{"compound": "cobalt diselenide", "space_group": "C2/m, #12", "system": "external pressure of 3 GPa", "method": "r2SCAN", "lattice constant a [Å]": 17.72, "lattice constant b [Å]": 3.514, "lattice constant c [Å]": 4.816, "density [g/cm³]": 7.206, "mean distance to the nearest neighbour [Å]": 2.331, "shortest distance from Se to its first shell of neighbours [Å]": 2.312, "lab value": "CoSe2 (Pa-3) at ambient pressure: density 7.1618 g/cm³ (300 K)"}
{"compound": "Mo2Pd3Au3", "space_group": "Pmmn, #59", "method": "r2SCAN", "remark": "doubtful", "lattice constant a [Å]": 3.984, "lattice constant b [Å]": 8.109, "lattice constant c [Å]": 7.975, "density [g/cm³]": 14.21, "mean distance to the nearest neighbour [Å]": 2.762}
{"compound": "zinc telluride", "space_group": "R3m, #160", "method": "HSE06", "lattice constant a [Å]": 4.339, "lattice constant c [Å]": 32.04, "density [g/cm³]": 5.521, "mean distance to the nearest neighbour [Å]": 2.660, "lab value": "ZnTe (cubic, F-43m): density 5.636 g/cm³ (single crystal, 298 K)"}
{"compound": "SnPS3", "space_group": "R-3", "method": "r²SCAN+rVV10", "lattice constant a [Å]": 6.583, "lattice constant c [Å]": 19.16, "density [g/cm³]": 3.407, "mean distance to the nearest neighbour [Å]": 2.205, "lab value": "SnPS3 (Pc): density 3.54 g/cm³ (298 K)"}
{"compound": "Cd3HgS4", "space_group": "Amm2, #38", "method": "HSE06", "lattice constant a [Å]": 4.197, "lattice constant b [Å]": 10.12, "lattice constant c [Å]": 10.17, "density [g/cm³]": 5.122, "mean distance to the nearest neighbour [Å]": 2.521, "shortest distance from Hg to its first shell of neighbours [Å]": 2.520}
{"compound": "C8H8Br4", "space_group": "P21/c", "method": "HSE06+D3", "lattice constant a [Å]": 6.658, "lattice constant b [Å]": 12.64, "lattice constant c [Å]": 8.476, "density [g/cm³]": 2.539, "mean distance to the nearest neighbour [Å]": 1.298, "β of the conventional cell [°]": 129.0, "lab value": "a = 6.603 Å (173 K, X-ray diffraction, on the paper's own axes)"}
{"compound": "CrFePt2", "space_group": "Pmm2, #25", "method": "PBEsol", "remark": "not the ground state; doubtful", "lattice constant a [Å]": 2.650, "lattice constant b [Å]": 4.265, "lattice constant c [Å]": 4.662, "density [g/cm³]": 15.69, "mean distance to the nearest neighbour [Å]": 2.605}
{"compound": "high-temperature hexagonal barium aluminate", "method": "HSE06", "lattice constant a [Å]": 5.209, "lattice constant c [Å]": 8.888, "density [g/cm³]": 4.059, "mean distance to the nearest neighbour [Å]": 1.909, "shortest distance from Al to its first shell of neighbours [Å]": 1.741, "longest distance from Al to its first shell of neighbours [Å]": 1.751, "lab value": "a = 5.227 Å (hexagonal, subcell; superstructure doubles a, X-ray diffraction); BaAl2O4 (P63): density 3.99 g/cm³"}